Si3Sn [No. 156] | DFT-PBE | cell volume per atom 23.9 Å3/atom
copper gallium oxide [No. 194], in the CuInO2 lattice | DFT-PBE (remark: doubtful) | mean density of states in a window of roughly ±0.2 eV centred on EF 0.061 states/eV per atom
B4InP5 [No. 8] | PET-OMat-S (machine-learned potential) | enthalpy of formation -0.17 eV/atom
Ge2LaPd2 [No. 139] | DFT-PBEsol | ρ_calc 8.710 g/cm³ | mean nearest-neighbor separation 2.666 angstrom | length of lattice vector a 4.335 angstrom | c-axis lattice parameter 10.08 angstrom | average distance from the La site to its 16 nearest neighbors 3.317 angstrom [experiment: a = 4.338, c = 10.063 Å (CeAl2Ga2 type)]
Zr3Si5C8 [P-4], +0.5% biaxial strain in the (100) plane | DFT (LDA) | E_strained − E_unstrained 0.366 meV per atom | avg. in-plane stress (+ = tension) 1.139 GPa
beta-pyrochlore CsO6W2, -3% (001) biaxial strain | PET-MAD-S 1.6 (machine-learned potential) | cell volume per atom 14.7 Å3/atom
Mn2SeTe [P-6m2], -1.2% uniaxial strain along [0001] | SevenNet-l3i5 (machine-learned potential) | cell volume per atom 21.4 Å3/atom
TiO2 [Pnma], +0.75% shear strain between [100] and [010] | DFT-PBEsol (remark: doubtful) | CBM effective mass 2.12 m_e [experiment: unstrained TiO2 (anatase, I41/amd): electron mass = 1 m_e (single crystal)]
Ir2Ti3W3 [No. 25], +2.4% (001) biaxial strain | DFT (LDA) | mean density of states in a window of roughly ±0.2 eV centred on EF 0.671 states/eV per atom
AlTaO4 [C2/m] | PET-MAD-S 1.6 (machine-learned potential) | cell volume per atom 11.7 Å3/atom [experiment: volume = 11.73 Å³/atom (diffraction)]
Al7Co2Ni5 [No. 10] | DFT (LDA) | length of lattice vector a 6.342 angstrom | b-axis length 2.800 angstrom | c-axis lattice parameter 9.001 angstrom | ρ_calc 6.301 g/cm³ | mean nearest-neighbor separation 2.440 angstrom | β angle of the conventional unit cell 98.32 °
SSe3W2 [No. 187] | HSEsol | calculated energy band gap 0.96 eV
AsIn3Sb2 [No. 139], -4.5% (001) biaxial strain | DFT-PBE | out-of-plane strain normal to (001) 5.907 %
Cu7InO4 [No. 10] | DFT-PBE (remark: doubtful: the gap is so narrow that the bands may be inverted) | mh* (harmonic average over directions) 0.971 m_e
Ru3Co5 [Pmm2], on the lattice of Fe3Co5 | DFT-PBE | calculated energy band gap 0.00 eV
14H-SiC [P3m1], +3% biaxial strain in the (10-10) plane | HSE06@PBE | calculated energy band gap 2.34 eV [experiment: unstrained SiC (hexagonal, P63mc): band gap = 2.86 eV (single crystal, 300 K, indirect, optical absorption)]
Sb8Se9Te3 [No. 6], uniaxial [010] strain of -1% | PBE+D3(BJ) | d_max from Te to its first coordination shell 2.955 angstrom | mean transverse strain ε_trans 0.317 %
lithium niobate [No. 15] | DFT-PBEsol | length of lattice vector a 5.581 angstrom | b-axis length 8.729 angstrom | c-axis lattice parameter 9.815 angstrom | ρ_calc 4.115 g/cm³ | mean nearest-neighbor separation 1.942 angstrom | β angle of the conventional unit cell 93.40 ° [experiment: LiNbO3 (trigonal 3m, R3c): density = 4.64 g/cm³ (single crystal)]
wurtzite copper(I) iodide, uniaxial [0001] strain of -0.8% | B3LYP | calculated energy band gap 2.66 eV [experiment: unstrained CuI (F-43m): band gap = 3.1 eV (approximate value)]
Ba2Ge3 [No. 44] | DFT (r2SCAN) | calculated energy band gap 0.00 eV
C5HfTa2W2 [No. 44] | SevenNet-l3i5 (machine-learned potential) (remark: without LO-TO splitting) | top zone-centre optical mode 621 cm⁻¹
CuRuTa2 [No. 99] | PET-OMat-S (machine-learned potential) | Voigt–Reuss–Hill shear modulus 73.75 GPa | Young's modulus E in the Hill approximation 197.6 GPa | C11 259.8 GPa | C12 193.6 GPa | C13 168.0 GPa | C33 273.0 GPa
Ag2AuSn [No. 187] | WC | mean density of states in a window of roughly ±0.2 eV centred on EF 0.425 states/eV per atom | mean Fermi speed 9.621 10⁵ m/s
Al2Ga2SiO8 [C2/m], +0.8% uniaxial strain along [100] | DFT-PBEsol | calculated minimum direct band gap 3.342 eV